First-principles data

In experiments on Li3TaO4 (C2/c), the volume is 9.43 Å³/atom (293 K, diffraction).
Task: estimate the MACE-MPA-0 (machine-learned potential) result for lithium orthotantalate (Li3TaO4) in Pmn2_1, orthorhombic.
Answer: V/N 11.8 Å^3/atom

In the lab, SnNi3 (Fm-3m) shows a volume of 13.37 Å³/atom (diffraction).
Task: estimate the revPBE result for SnNi3 in Fm-3m, cubic.
Answer: V/N 13.3 Å^3/atom

Q: What does PBE give for OsV6Ge in Pm-3, cubic (+3% uniaxial strain along [110])?
A: The electronic density of states near the Fermi level (within about 0.2 eV) is 0.880 states/eV per atom, the elastic strain energy is 8.462 meV/atom and the axial stress under uniaxial loading (tensile positive) is 6.641 GPa.

Task: estimate the PBEsol result for a sheet of ZrSSe (+2% biaxial strain in its plane).
Answer: calculated min. direct gap 1.230 eV

Task: estimate the HSE06 result for TiCuRbN2 in P-4m2, tetragonal.
Answer: calculated energy gap 1.81 eV

Task: estimate the LDA result for Mo3VTe2S6 in Pm, monoclinic (+1.6% uniaxial strain along [100]).
Answer: calculated energy gap 0.00 eV

Task: estimate the PBE result for TiZr2SiO8 in Cmmm, orthorhombic (-3% uniaxial strain along [100], other dimensions held).
Answer: calculated min. direct gap 1.773 eV

Q: What does PBE give for ScTaO4 in P21/c (-2.4% biaxial strain in the (001) plane)?
A: The V/N is 11.7 Å^3/atom.

Q: What does LDA give for V2SbTe2 in P6_3/mmc, hexagonal?
A: The calculated energy gap is 0.00 eV.

Q: What does PBEsol give for Ru2TaTi in P4/mmm, tetragonal (+1% biaxial strain in the (110) plane)?
A: The V/N is 14.9 Å^3/atom.

Q: What does PET-MAD-S 1.6 (machine-learned potential) give for TaNb3VN5 in R3m?
A: The modulus of rigidity (Hill average) is 86.81 GPa, the Hill Young's modulus E_H is 233.4 GPa, the single-crystal elastic constant C11 is 342.4 GPa, the single-crystal elastic constant C12 is 173.5 GPa, the single-crystal elastic constant C13 is 221.9 GPa and the single-crystal elastic constant C33 is 332.1 GPa.

Task: estimate the PBEsol result for K2Sb2Al2O7 in P-3m1, trigonal (+3.6% shear strain between [1-100] and [0001]) (remark: without LO-TO splitting).
Answer: highest optical phonon frequency at Γ 987 1/cm

Task: estimate the PBEsol result for HfW2Mo3C6 in P3m1.
Answer: electronic density of states near the Fermi level (within about 0.4 eV) 0.335 states/eV per atom

As measured, HfO2 (P21/c) has a Debye temperature of 484 K (polycrystal, from elastic constants, from sonic-resonance elastic moduli).
Task: estimate the PBE result for cubic hafnia.
Answer: aggregate shear-wave velocity V_S 3.249 km s⁻¹ and Debye temperature Θ_D from the average sound velocity 487.9 K

Task: estimate the PBEsol result for Sn2Zn3Pt3 in R3m, rhombohedral.
Answer: cell parameter a 4.260 Å, unit-cell parameter c 28.62 Å, D_calc 11.28 g cm⁻³ and mean nearest-neighbor separation 2.584 Å

Q: What does MACE-MPA-0 (machine-learned potential) give for Co11Pd in Pmm2, orthorhombic (at 10 GPa)?
A: The V/N is 10.8 Å^3/atom.

Task: estimate the PET-OMat-S (machine-learned potential) result for AuMn in R-3m, rhombohedral (remark: not the ground state).
Answer: formation energy 0.09 eV per atom

Q: What does r2SCAN+rVV10 give for MoAsBr in R3m, rhombohedral?
A: The single-crystal elastic constant C33 is 55.44 GPa, the single-crystal elastic constant C44 is 17.27 GPa and the Poisson's ratio ν_H in the Hill approximation is 0.239.

Task: estimate the PBEsol result for InSi2TaO8 in I-4m2.
Answer: V/N 10.6 Å^3/atom

Q: What does GW (G0W0 from PBE) give for InScYN3 in P3m1, trigonal?
A: The calculated energy gap is 2.01 eV.

Measurements on Mg3B2O6 (Pnnm) find a = 4.497, b = 5.398, c = 8.416 Å (diffraction, on the paper's own axes) and a density of 3.1 g/cm³ (kotoite, measured specific gravity).
Task: estimate the PBE result for kotoite (Mg3B2O6).
Answer: cell parameter a 4.537 Å, lattice constant b 5.448 Å, unit-cell parameter c 8.496 Å, D_calc 3.013 g cm⁻³ and mean nearest-neighbor separation 1.579 Å

Task: estimate the vdW-DF-cx result for Sr4ICl7 in Pm, monoclinic.
Answer: V/N 26.7 Å^3/atom

In experiments on ZrO2 (α, monoclinic, P21/c), the formation enthalpy is -3.8022 eV/atom (single crystal, 298.15 K).
Q: What does PBEsol give for polar orthorhombic zirconium dioxide (remark: doubtful: it includes the strain energy of another functional's geometry)?
A: The formation energy is -3.53 eV per atom.

Task: estimate the LDA result for AlInO3 in R32, rhombohedral (remark: without LO-TO splitting).
Answer: highest optical phonon frequency at Γ 686 1/cm